DFT results

rhombohedral MnHfO₃ (R3c) / PBE / largest spin moment on one atom: 4.369 μB
triclinic SrFe₂P₄O₁₄ (P1̄), spin-polarized, FM / HSEsol / largest spin moment on one atom: 4.305 μB
rhombohedral Co₂OS (R3̄m), ↑↓↑↓ spin stacking of (0001) planes / PBEsol / largest spin moment on one atom: 1.635 μB / energy relative to the ferromagnetic start: -18.64 meV per Co atom
rhombohedral Cu₂Sc₃GaO₈ (R3̄m), +1.5% biaxial strain parallel to (112̄0) / HSE06 / largest spin moment on one atom: 0.809 μB
triclinic H₁₂CuGeN₂O₆ (P1̄) / vdW-DF-C09 / largest spin moment on one atom: 0.562 μB
VOBrI, freestanding sheet, lattice fixed to that of NbOBrI / PBEsol / largest spin moment on one atom: 0.701 μB
rhombohedral Bi₂FeAlO₆ (R3), [11̄00], [0001] shear strain component = +4.5% / PBEsol / largest spin moment on one atom: 3.947 μB / energy relative to the unstrained cell: 3.465 meV/atom / shear stress: 2.041 GPa
rhombohedral BaSb₂Fe₂O₇ (R32) / r2SCAN / largest spin moment on one atom: 3.940 μB
orthorhombic SrMnO₃ (strontium manganite) (C222₁) / r2SCAN / largest spin moment on one atom: 2.760 μB [expt.: ordered moment = 2.27 μB (4-layer polytype, for Mn, neutron powder diffraction)]
orthorhombic InVO₃ (Pnma) / HSE06 / largest spin moment on one atom: 1.527 μB
cubic Rb₂NaGdCl₆ (Fm3̄m) / PBE+U / largest spin moment on one atom: 6.850 μB
monoclinic ordered TiCl₁.₅I₁.₅ (Pm), uniaxial strain ∥ [010]: +2.25% / PBE+D3(BJ) / largest spin moment on one atom: 0.000 μB / energy relative to the unstrained cell: 2.197 meV/atom / uniaxial stress, positive in tension: 1.209 GPa / density of states within about 0.2 eV of the Fermi level: 0.427 states/eV per atom
rhombohedral Eu₂Hg₆Al₃ (R3̄c) / PBE+U / largest spin moment on one atom: 6.750 μB
FeNi2O3 (P-3m1), +1.6% biaxial strain in the (10-10) plane / PBE+U (remark: not the ground state) / largest spin moment on one atom: 3.615 μB
rhombohedral ScBi₂FeO₆ (R3), -2% biaxial strain parallel to (0001) / HSE06 / largest spin moment on one atom: 4.199 μB
triclinic FeC₂N₂S₂ (P1̄), -0.8% biaxial strain parallel to (001) / optB88-vdW / largest spin moment on one atom: 1.799 μB [expt.: unstrained FeC2N2S2 (C2/m): ordered moment = 4.95 μB (for Fe, 10 K, neutron powder diffraction)]
CdMnS2 (Cm), +2.4% uniaxial strain along [100] / r2SCAN / largest spin moment on one atom: 4.259 μB
orthorhombic Co₃SiP₂ (Cmc2₁) / PBE / largest spin moment on one atom: 0.000 μB
monoclinic MoSn₂S₆ (C2/m) / HSE06 / largest spin moment on one atom: 1.713 μB
monoclinic HfVO₄ (Pc), spin-polarized, FM / HSE03 / largest spin moment on one atom: 0.780 μB
tetragonal MnO (manganese monoxide) (I4̄m2), lattice fixed to that of CoO / PBEsol / largest spin moment on one atom: 3.679 μB [expt.: unstrained MnO (rock-salt, Fm-3m): ordered moment = 4.7 μB (for Mn)]
monoclinic MnBr₂ (manganese bromide) (C2/m), +0.8% biaxial strain parallel to (001) / HSEsol / largest spin moment on one atom: 4.547 μB [expt.: unstrained MnBr2 (trigonal, P-3m1): ordered moment = 5 μB (for Mn, 1.35 K)]
orthorhombic Gd₂Ni₃Si₅ (Ibam) / PBE+U / largest spin moment on one atom: 6.900 μB
orthorhombic Ni₅In₂As (Pbam) / PBE / largest spin moment on one atom: 0.000 μB
EuTiCo11 (Imm2) / PBE+U / largest spin moment on one atom: 6.720 μB
monoclinic Li₂MnF₅ (C2/c), uniaxial strain ∥ [010]: -1% / TPSS (remark: not the ground state) / largest spin moment on one atom: 3.187 μB
NiPS₃ (nickel thiophosphate), freestanding sheet / revPBE (remark: not the ground state) / largest spin moment on one atom: 1.281 μB
trigonal LiCrAsI (P3m1) / revPBE / largest spin moment on one atom: 2.993 μB
rhombohedral Zn₃InCrO₆ (R3m) / PBE+U / largest spin moment on one atom: 3.030 μB
CrSiTe3, sheet / LDA / largest spin moment on one atom: 3.530 μB
rhombohedral Na₃Ni₃MnO₈ (R3̄m) / PBE+U / largest spin moment on one atom: 3.120 μB
orthorhombic Sc₃Mn₂Pd₄Pb₆ (Immm) / PBE / largest spin moment on one atom: 3.950 μB